Computed values

DFT-HSE06 run on ScSBr (space group Pmmn) finished: calculated bandgap = 3.08 eV
DFT-r2SCAN run on KLa2OsO6 (space group P21/c) finished: La quadrupolar coupling constant CQ (absolute value) = 85.3 MHz, frequency of the uppermost La NQR line = 17.1 MHz
DFT-r2SCAN run on YFe₆In₆ (space group Immm) finished: magnetic moment = 1.18 μB per atom
DFT-r2SCAN run on Pd₂AuGa₂ (space group P4/mbm) finished: reflectance (λ = 450 nm) = 55 %, reflectance (λ = 550 nm) = 54 %, reflectance (λ = 633 nm) = 50 %, reflectance (λ = 650 nm) = 50 %
DFT-r2SCAN run on Y₃Cu₄Zn₄ (space group Immm) finished: enthalpy of formation = -0.29 eV/atom
r2SCAN+rVV10 run on C8H16CuF6N4O4 (space group C2/c) finished: N 2p PDOS per atom integrated over occupied states = 4.1, band center ε_2p − E_VBM of occupied N states = -6.23 eV, H 1s PDOS per atom integrated over occupied states = 0.6, band center ε_1s − E_VBM of occupied H states = -6.76 eV, Cu 3d PDOS per atom integrated over occupied states = 9.3, band center ε_3d − E_VBM of occupied Cu states = -2.27 eV
DFT-r2SCAN run on HfZr₂ (space group Pnma) finished: average Bader volume of Hf = 26.3 Å3, average Bader volume of Zr = 21.5 Å3
DFT-r2SCAN run on Pd₁₄ZnAl (space group P4/mmm) finished: mean Bader charge on palladium atoms = -0.17 e, mean Bader charge on zinc atoms = 0.59 e, mean Bader charge on aluminum atoms = 1.85 e
r2SCAN+U run on SrCa₇Mn₅Ti₃O₂₃ (space group P1) finished: magnetic moment = 0.44 μB per atom
DFT-r2SCAN run on Hf₃Sn (space group I4/mmm) finished: absorption cross section per unit volume of a small sphere in water from 400 to 700 nm = 14 μm²/μm³, absorption cross section per unit volume of a small sphere in water from 700 to 1350 nm = 5.4 μm²/μm³
r2SCAN+U run on CaLaCoFeO₆ (space group Pc) finished: Ca-site Vzz = -1.94 ×10²¹ V/m², calcium electric field gradient (EFG) asymmetry parameter = 0.48, Ca quadrupolar coupling constant CQ (absolute value) = 1.91 MHz, frequency of the uppermost Ca NQR line = 0.401 MHz, La-site Vzz = -9.25 ×10²¹ V/m², lanthanum electric field gradient (EFG) asymmetry parameter = 0.54
DFT-r2SCAN run on Ca2LaMg9 (space group R-3m) finished: average Bader volume of Ca = 17.9 Å3, average Bader volume of La = 31.7 Å3, average Bader volume of Mg = 27.2 Å3
r2SCAN+U run on ZnGaCrO₄ (space group Imma) finished: Ga quadrupolar coupling constant CQ (absolute value) = 7.69 MHz, frequency of the uppermost Ga NQR line = 3.86 MHz, Cr-site Vzz = -0.81 ×10²¹ V/m², chromium electric field gradient (EFG) asymmetry parameter = 0.64, Cr quadrupolar coupling constant CQ (absolute value) = 2.92 MHz, frequency of the uppermost Cr NQR line = 1.56 MHz
DFT-r2SCAN run on Fe₂Ni (space group Pnma) finished: bulk modulus B = 184 GPa [measured: Fe2Ni (alloy, Fm-3m): bulk modulus 101.6 GPa (298 K, adiabatic)]
DFT-r2SCAN run on BaIn4Ga (space group Cmcm) finished: imaginary part of the interband dielectric function at 0.5 eV = 144, imaginary part of the interband dielectric function at 0.75 eV = 70, imaginary part of the interband dielectric function at 1 eV = 45, imaginary part of the interband dielectric function at 1.25 eV = 41, imaginary part of the interband dielectric function at 1.5 eV = 31, imaginary part of the interband dielectric function at 2 eV = 21
DFT-r2SCAN run on PdAu2Zn6 (space group C2/m) finished: imaginary part of the interband dielectric function at 0.5 eV = 64, imaginary part of the interband dielectric function at 0.75 eV = 44, imaginary part of the interband dielectric function at 1 eV = 34, imaginary part of the interband dielectric function at 1.25 eV = 24, imaginary part of the interband dielectric function at 1.5 eV = 21, imaginary part of the interband dielectric function at 2 eV = 23
DFT-r2SCAN run on CaY₂Au₃ (space group P4/mmm) finished: real part of the relative permittivity at 633 nm = -5.6, absorptive part ε2 of the complex permittivity for 633 nm light = 5.2
r2SCAN + SOC run on TlTaO3 (space group P-31c) finished: spin-orbit-induced spin splitting in the valence band = 0.00 meV, valence-band spin-splitting coefficient α = 0.00 eV Å, magnitude of the conduction-band spin splitting = 0.00 meV, conduction band spin splitting parameter αc = 0.00 eV Å
r2SCAN+rVV10 run on Rb3BiPu3Se8 (space group C2/m) finished: spin contribution to the total magnetic moment with SOC = 13.57 μB per formula unit
r2SCAN+U run on BaLaMnNbO₆ (space group P1) finished: Ba 5p PDOS per atom integrated over occupied states = 5.9, band center ε_5p − E_VBM of occupied Ba states = -11.58 eV, La 5d PDOS per atom integrated over occupied states = 1.2, band center ε_5d − E_VBM of occupied La states = -3.86 eV, La 4f PDOS per atom integrated over occupied states = 0.2, band center ε_4f − E_VBM of occupied La states = -2.96 eV
DFT-r2SCAN run on La2Au5Zn3 (space group Ibam) finished: La 5d PDOS per atom integrated over occupied states = 2.3, band center ε_5d − EF of occupied La states = -2.73 eV, La 4f PDOS per atom integrated over occupied states = 0.2, band center ε_4f − EF of occupied La states = -2.16 eV, Au 5d PDOS per atom integrated over occupied states = 9.7, band center ε_5d − EF of occupied Au states = -4.85 eV
DFT-r2SCAN run on ScCu₄Al (space group F4̄3m) finished: Sc-site Vzz = 0.00 ×10²¹ V/m², Cu-site Vzz = -5.76 ×10²¹ V/m², copper electric field gradient (EFG) asymmetry parameter = 0.00, Cu quadrupolar coupling constant CQ (absolute value) = 30.6 MHz, frequency of the uppermost Cu NQR line = 15.3 MHz, Al-site Vzz = 0.00 ×10²¹ V/m²
r2SCAN+rVV10 run on CaSiSe₃ (space group P2₁/c) finished: average electron effective mass = 1.00 m_0
DFT-r2SCAN run on Ca2EuIrO6 (space group R-3) finished: abs(m_spin) on Eu (SOC) = 6.02 μB, abs(m_spin) on Ir (SOC) = 0.83 μB, abs(m_spin) on O (SOC) = 0.14 μB, spin contribution to the total magnetic moment with SOC = 4.17 μB per formula unit